Simulation summary

Formula & Symmetry & Functional & Average volume per atom [A^3/atom] & measured \\
\hline
Sc3IrPd2 & Cmmm & r²SCAN & 17 & - \\
La₄CoInBi & Cmcm, No. 63 & r²SCAN & 32 & - \\
PdZn2In & Cmcm & r²SCAN & 17 & - \\
MgPtGa5 & P4/mmm & r²SCAN & 18 & - \\
Bi₂NiGaO₆ & R3, No. 146 & r2SCAN+U & 12 & - \\
Pd₇InS₂ & I4/mmm, No. 139 & r²SCAN & 16 & - \\
Cu₅Zn₄Ga & P4/mmm, No. 123 & r²SCAN & 13 & - \\
TiIr₄Al₅ & P4/mmm, No. 123 & r²SCAN & 14 & - \\
NaMgHgF5 & C2/c & r²SCAN & 14 & - \\
PdN₂F₂ & C2/m, No. 12 & r2SCAN+rVV10 & 16 & - \\
TlCuSbBr₆ & C2, No. 5 & r2SCAN+rVV10 & 33 & - \\
C₄H₁₄Li₂O₁₂P₄ & C2/c, No. 15 & r2SCAN+rVV10 & 9 & volume = 9.78 Å³/atom (293 K, diffraction) \\
Pd₅AgGe₂ & Immm, No. 71 & r²SCAN & 16 & - \\
Ba₃Ir & P6₃/mcm, No. 193 & r2SCAN+rVV10 & 49 & - \\
Na5AuSb2 & R-3m & r2SCAN+rVV10 & 27 & - \\
Sr₂AlSi & P2₁/m, No. 11 & r²SCAN & 31 & - \\
La4Cu2Au5 & P2/m & r²SCAN & 24 & - \\
TiRh₂ & Pnma, No. 62 & r²SCAN & 14 & - \\
Rb3NdTb2Se6 & C2/m & r2SCAN+rVV10 & 31 & - \\
TaIr₂Pd & P4/mmm, No. 123 & r²SCAN & 15 & - \\
Mg₈RuZn₂ & C2/m, No. 12 & r²SCAN & 19 & - \\
Sr₄GaSb₄ & P4₂/nmc, No. 137 & r2SCAN+rVV10 & 34 & - \\
CeSe₂I₂ & C2/m, No. 12 & r2SCAN+rVV10 & 36 & - \\
ScMg2Ag & Cmcm & r²SCAN & 21 & - \\
HfTi₂GaC & P4/mmm, No. 123 & r²SCAN & 15 & - \\
Ca₄Bi₂S & I4/mmm, No. 139 & r2SCAN+rVV10 & 31 & - \\
Mg2PdPt & Cmmm & r²SCAN & 16 & - \\
C₁₀H₁₀N₂O₈ & P-1, No. 2 & r2SCAN+rVV10 & 9 & - \\
ZrSnSi₂O₇ & C2, No. 5 & r²SCAN & 13 & - \\
K₃MgTi₇O₁₆ & P1, No. 1 & r2SCAN+U & 13 & - \\
Rb₂Ca₂US₆ & C2/m, No. 12 & r2SCAN+rVV10 & 29 & - \\
Sr₃Pt₇Ga₂ & R-3m, No. 166 & r²SCAN & 19 & - \\